First-principles data

compound; space group; case; theory; result; observed
Mg4SSeTe2; C2/m, monoclinic; -; r2SCAN; volume 22.5 Å³ per atom; -
copper carbodiimide; R-3m, rhombohedral; -3% uniaxial strain along [0001]; TM; "density of states within about 0.2 eV of the Fermi level 0.472 states/eV per atom; mean Fermi velocity 4.001 10⁵ m/s; energy relative to the unstrained cell 7.849 meV/atom; uniaxial stress, positive in tension -8.119 GPa"; -
BaAu4Se3; Cmcm, orthorhombic; -; r2SCAN; "density 10.01 g/cm³; mean distance to the nearest neighbour 2.703 Å; lattice constant a 3.982 Å; lattice constant b 17.43 Å; lattice constant c 11.11 Å; mean distance from the Au site to its first shell of neighbours 2.969 Å"; -
C14 TiCr2; P6_3/mmc, hexagonal; -2.25% biaxial strain in the (10-10) plane; PBEsol; volume 12.7 Å³ per atom; unstrained TiCr2 (P63/mmc): volume = 14.05 Å³/atom (diffraction)